First-principles data

- Fe$_2$O$_3$ (iron sesquioxide) [R$\bar{3}$c, No. 167]: WC total magnetic moment per atom 0.40 μ_B/atom; vs lab value: Fe2O3 (γ): saturation moment per atom 0.46 μB
- NiBr$_2$ (nickel dibromide) [R$\bar{3}$m, No. 166], biaxially strained by +1.6% in the (0001) plane: LDA total magnetic moment per atom 0.67 μ_B/atom
- Sr$_3$RuMnO$_7$ [I4mm, No. 107]: r²SCAN total magnetic moment per atom 0.47 μ_B/atom
- Sr$_2$RhO$_4$ (distrontium rhodate) [I4/mmm, No. 139]: LAK total magnetic moment per atom 0.15 μ_B/atom
- VZrSe$_4$, atomically thin sheet, +1.2% in-plane biaxial strain: revPBE total magnetic moment per atom 0.19 μ_B/atom
- Na2Mn2AsBi [P4mm]: PBE total magnetic moment per atom 1.32 μ_B/atom
- Fe$_3$NiN [Pm$\bar{3}$m, No. 221], uniaxial [110] strain of -1.5%: LDA total magnetic moment per atom 1.20 μ_B/atom; vs lab value: unstrained Fe3NiN (Pm-3m): saturation moment per atom 1.43 μB (powder)
- SbVSe$_4$, atomically thin sheet: HSEsol total magnetic moment per atom 0.26 μ_B/atom
- CuFeSe$_2$ (copper iron selenide) [P$\bar{4}$2m, No. 111], biaxially strained by +1.5% in the (001) plane: PBEsol total magnetic moment per atom 0.00 μ_B/atom
- Cs$_2$CoS$_2$ [Ibam, No. 72]: LDA total magnetic moment per atom 0.60 μ_B/atom
- Cd$_5$MnS$_5$Se [P3m1, No. 156], pressurized to 0.5 GPa: PBE total magnetic moment per atom 0.42 μ_B/atom
- FeSb (iron monoantimonide) [Cmcm, No. 63], biaxially strained by +1% in the (001) plane: RPBE total magnetic moment per atom 0.00 μ_B/atom
- Hf$_2$WTiO$_8$ [Cmm2, No. 35], uniaxial [001] strain of -3.6%: optB88-vdW total magnetic moment per atom 0.14 μ_B/atom
- Ca$_2$TiRuO$_6$ [P4/mmm, No. 123]: r²SCAN+rVV10 (remark: doubtful) total magnetic moment per atom 0.20 μ_B/atom
- rock-salt chromium mononitride: revPBE (remark: not the ground state) total magnetic moment per atom 1.26 μ_B/atom
- Y$_4$Co$_9$Si$_5$ [R$\bar{3}$m, No. 166]: PBE total magnetic moment per atom 0.00 μ_B/atom
- NiFe [Pmmn, No. 59], biaxially strained by -2% in the (001) plane: LDA total magnetic moment per atom 1.52 μ_B/atom; vs lab value: unstrained Fe0.5Ni0.5 (alloy, Fm-3m): saturation moment per atom 1.56 μB (single crystal, 300 K, disordered, volume magnetization)
- MnRuAs [P$\bar{6}$2m, No. 189], biaxially strained by +1.5% in the (0001) plane: LAK total magnetic moment per atom 1.49 μ_B/atom; vs lab value: unstrained MnRuAs (P-62m): net moment 1.32 μB/atom (from the saturation magnetisation)
- Na$_6$MnTe$_4$ [P6$_3$mc, No. 186], FM state: RPBE total magnetic moment per atom 0.45 μ_B/atom
- Cr$_4$AlSnC$_2$ [P$\bar{6}$m2, No. 187], biaxially strained by +1.2% in the (0001) plane: PBE total magnetic moment per atom 0.44 μ_B/atom
- rhombohedral chromium trichloride [R$\bar{3}$, No. 148], under uniaxial strain of -2.25% in the [11$\bar{2}$0] direction, other dimensions fixed: vdW-DF-C09 total magnetic moment per atom 0.75 μ_B/atom; vs lab value: unstrained CrCl3 (rhombohedral low-temperature phase, R-3): saturation moment per atom 0.75 μB (in a saturating field, 2 K, magnetization)
- Mn$_6$InSn [P$\bar{6}$m2, No. 187]: PBE (remark: not the ground state) total magnetic moment per atom 1.35 μ_B/atom
- CuCl$_2$ (cupric chloride) [P$\bar{3}$m1, No. 164]: LDA total magnetic moment per atom 0.33 μ_B/atom
- Ru$_3$Co$_4$Ni [Amm2, No. 38]: PW91 total magnetic moment per atom 0.70 μ_B/atom
- FeCo$_3$Ni$_3$Ge [P4mm, No. 99], uniaxial [100] strain of -3.6%: PBEsol total magnetic moment per atom 0.92 μ_B/atom
- C14 HfFe$_2$ [P6$_3$/mmc, No. 194], uniaxial [0001] strain of +2.25%: PBE total magnetic moment per atom 1.02 μ_B/atom; vs lab value: unstrained HfFe2 (MgCu2 type, Fd-3m): saturation moment per atom 0.973 μB
- RuCoNi [I4mm, No. 107]: PBE total magnetic moment per atom 0.50 μ_B/atom
- Fe$_3$CoNi$_2$ [Pmmm, No. 47], pressurized to 2.5 GPa: PBE total magnetic moment per atom 1.76 μ_B/atom
- CoAg [R$\bar{3}$m, No. 166]: r²SCAN total magnetic moment per atom 0.93 μ_B/atom
- Sr$_2$TiRuO$_6$ [P4/mmm, No. 123]: PBE (remark: doubtful) total magnetic moment per atom 0.07 μ_B/atom
- LiMnZr$_2$F$_{11}$ [C2/m, No. 12]: r²SCAN total magnetic moment per atom 0.33 μ_B/atom
- Ti3Co3GeSi2 [P-62m]: WC total magnetic moment per atom 0.00 μ_B/atom